When antifluorite dilithium telluride (space group #225) is calculated with rSCAN, the atomic volume is 23.2 Å^3/atom. When it is measured, the volume is 22.93 Å³/atom (diffraction).

When Al3Co2NbTi2 (space group #25) is calculated with DFT-PBE, the atomic volume is 14.6 Å^3/atom.

We ran PBE+U on Ru4Fe3CaO12 (space group #204) and found that its atomic volume is 10.9 Å^3/atom.

We ran MACE-MPA-0 (machine-learned potential) on GaInNAs (space group #160) and found that its atomic volume is 19.5 Å^3/atom.

We ran PBE+D3(BJ) on gallium sesquitelluride (Ga2Te3) (space group #166) and found that its atomic volume is 25.7 Å^3/atom.

We ran SevenNet-0 (machine-learned potential) on NaOH (space group Pbcm) and found that its atomic volume is 10.1 Å^3/atom. Experiment gives NaOH (P21/m) a volume of 10.98 Å³/atom (diffraction).

When beta-cobalt metal is calculated with DFT-r2SCAN, the atomic volume is 10.8 Å^3/atom. Experimentally, Co (Fm-3m) has a volume of 11.13 Å³/atom (291 K, diffraction).

When NbZrSrLiO6 (space group #216) is calculated with LAK, the atomic volume is 13.5 Å^3/atom.